Computed values

[revPBE] CoAu2Ag (space group C2/m), +0.8% uniaxial strain along [100]: net magnetization = 0.45 μB per atom
[DFT-LDA] Mn2AsCl (space group P-6m2): m_h* (harmonic average over directions) = 0.775 m₀, maximum site-projected spin moment = 4.287 Bohr magnetons
[HSE06 hybrid DFT] NaAuO (space group Cmme): calculated direct gap E_g,dir = 3.129 eV
[rev-vdW-DF2] Ni5Zn2Al3 (space group P4/mmm), +2% biaxial strain in the (100) plane: average DOS within approximately ±0.2 eV of the Fermi level = 0.484 states/eV per atom
[DFT (PBE)] TaW2Mo2C5 (space group P3m1), P3m1 order with 7% unlike pairs: average DOS within approximately ±0.4 eV of the Fermi level = 0.302 states/eV per atom
[DFT (PBEsol)] A15 Ta3Au (space group Pm-3n), -0.75% biaxial strain in the (001) plane: average DOS within approximately ±0.2 eV of the Fermi level = 1.373 states/eV per atom, E(ε) − E(0) = 2.959 meV per atom, mean in-plane stress σ_∥ (positive = tensile) = -3.708 GPa
[PBE0] AlGaO3 (space group R3c), (0001)-plane biaxial strain: +3.6%, cell clamped out of plane: calculated direct gap E_g,dir = 5.906 eV [measured: AlGaO3 (alloy, R-3c): band gap 6.45 eV (film, XPS energy-loss onset)]
[Stillinger-Weber (force field)] ordered Zn0.75Hg0.25Se (space group Pm), under biaxial strain of -1% in the (010) plane: E(ε) − E(0) = 1.613 meV per atom, mean in-plane stress σ_∥ (positive = tensile) = -1.087 GPa
[HSE06@PBE] SnZrSe4 (space group I-4): calculated band gap = 1.89 eV
[DFT (PBEsol)] Heusler LiAg2In: average DOS within approximately ±0.2 eV of the Fermi level = 0.270 states/eV per atom, mean Fermi velocity ⟨v_F⟩ = 12.66 10⁵ m/s, polycrystalline shear modulus in the Voigt-Reuss-Hill approximation = 21.18 GPa, polycrystalline Young's modulus (Hill) = 58.21 GPa, single-crystal elastic constant C11 = 84.55 GPa, single-crystal elastic constant C12 = 73.06 GPa
[DFT (PBE)] KMgLaMoO6 (space group F-43m): calculated band gap = 1.95 eV
[DFT (PBEsol)] EuSnO2Cl2 (space group P4mm): calculated band gap = 0.00 eV
[DFT (PBEsol)] Hf2Rh (space group I4/mcm): average DOS within approximately ±0.2 eV of the Fermi level = 1.301 states/eV per atom, single-crystal elastic constant C11 = 183.9 GPa, single-crystal elastic constant C12 = 196.6 GPa, single-crystal elastic constant C13 = 91.38 GPa, single-crystal elastic constant C33 = 169.1 GPa, single-crystal elastic constant C44 = 0.89 GPa
[PBE+D3(BJ)] calcium bromide chloride (space group P2/m), under biaxial strain of -2.4% in the (001) plane (remark: doubtful): m_h* (harmonic average over directions) = 1.335 m₀
[AM05] PbHgSeTe (space group R3m): volume per atom = 28.4 Å³/atom
[DFT (PBEsol)] ordered ZnS0.75Te0.25 (space group P3m1) (remark: doubtful: the gap is so narrow that the bands may be inverted): effective mass of electrons = 0.13 m₀